Computed values

Within GGA-PBEsol, orthorhombic PZT 50/50 (space group #38) (remark: doubtful) is found to have an average electron effective mass of 0.46 mₑ.
Within SevenNet-l3i5 (machine-learned potential), monoclinic FeCrSi2 (space group #4) is found to have a volume of 11.6 Å^3/atom.
monoclinic Pt4GeSi3 (space group #6) (+2.4% [100] uniaxial strain) was studied in PET-OMat-S (machine-learned potential), where its strain energy per atom equals 2.391 meV per atom and its uniaxial normal stress (compression negative) equals 1.968 GPa.
Within MACE-MPA-0 (machine-learned potential), rhombohedral CuGaSn2O6 (space group #146) is found to have a G_Hill of 50.74 GPa, a Hill Young's modulus E_H of 136.8 GPa, a C11 of 266.3 GPa, a C12 of 143.0 GPa, a C13 of 91.70 GPa and a C33 of 197.7 GPa.
Experimentally, WSe2 (P63/mmc) has a = 3.286 Å (2H) and a density of 9 g/cm³ (hexagonal). 2H-WSe2 (space group P63/mmc) was studied in rev-vdW-DF2, where its lattice parameter a equals 3.298 Å, its cell length c equals 13.09 Å, its ρ_calc equals 9.201 g cm⁻³ and its average nearest-neighbor distance ⟨d_NN⟩ equals 2.538 Å.
Within rev-vdW-DF2, orthorhombic lanthanum dititanate (space group #36) ((001) plane strained biaxially by -0.75%) is found to have a strain energy per atom of 1.060 meV per atom and an average of the two in-plane principal stresses (tension taken as positive) of -1.822 GPa.
trigonal In4AlGaSb6 (space group #156) ((0001) in-plane biaxial strain of -2.4%, no out-of-plane cell relaxation) was studied in PET-MAD-S 1.6 (machine-learned potential), where its strain energy per atom equals 13.37 meV per atom and its average of the two in-plane principal stresses (tension taken as positive) equals -2.820 GPa.
trigonal WTeReS9 (space group #156) was studied in GGA-PBE (remark: doubtful: it includes the strain energy of another functional's geometry), where its enthalpy of formation equals 0.18 eV/atom.
In experiments on MgTiO3 (R-3) at ambient pressure, the volume is 10.25 Å³/atom (diffraction). Within rigid-ion Morse (force field), tetragonal magnesium titanate (space group #140) (pressurized to 4 GPa) is found to have a volume of 10.4 Å^3/atom.
Cs2TiCl6 (space group Fm-3m) (at 2 GPa) was studied in TPSS (remark: doubtful), where its direction-averaged hole mass m_h (harmonic mean) equals 1.690 mₑ.
In the lab, RbCdF3 (Pm-3m) shows a shear modulus of 25.7 GPa, a C11 of 109.6 GPa, a C12 of 37.3 GPa, a C44 of 20.4 GPa and a Poisson's ratio of 0.316 (perovskite (cubic), 298 K, Hill average from single-crystal constants, ultrasonic pulse). cubic rubidium cadmium fluoride (space group #221) was studied in LDA+U, where its G_Hill equals 26.58 GPa, its Hill Young's modulus E_H equals 71.27 GPa, its C11 equals 146.4 GPa, its C12 equals 38.79 GPa, its C44 equals 15.88 GPa and its VRH Poisson's ratio equals 0.341.
Within MACE-MPA-0 (machine-learned potential), rhombohedral CaZrSb2 (space group #166) is found to have a lowest optical-branch frequency at the BZ center (negative for an imaginary mode) of 110.2 1/cm.
monoclinic SnSiO4 (space group #7) was studied in r²SCAN (remark: doubtful), where its direction-averaged hole mass m_h (harmonic mean) equals 4.483 mₑ.
When PbSeO3 (P21/m) is measured, a = 4.544, b = 5.514, c = 6.634 Å (single crystal, single-crystal X-ray diffraction, on the paper's own axes). When unstrained PbSeO3 (monoclinic, P21/m) is measured, the density is 7 g/cm³ (298 K). Within rev-vdW-DF2, molybdomenite (lead selenite) (+0.5% [100] uniaxial strain) is found to have a lattice parameter a of 4.545 Å, a cell parameter along the b axis of 5.553 Å, a cell length c of 6.607 Å, a ρ_calc of 6.949 g cm⁻³, an average nearest-neighbor distance ⟨d_NN⟩ of 1.892 Å and a shortest Se nearest-neighbour distance of 1.721 Å.
A two-dimensional crystal of arsenic telluride (+2.4% in-plane biaxial strain) was studied in GGA-PBE, where its electron affinity (EA) equals 4.50 eV.
Within MACE-MPA-0 (machine-learned potential), WTeO6 (space group P4/mmm) is found to have a G_Hill of 111.0 GPa, a Hill Young's modulus E_H of 272.7 GPa, a C11 of 474.3 GPa, a C12 of 7.31 GPa, a C13 of 13.26 GPa and a C33 of 486.8 GPa.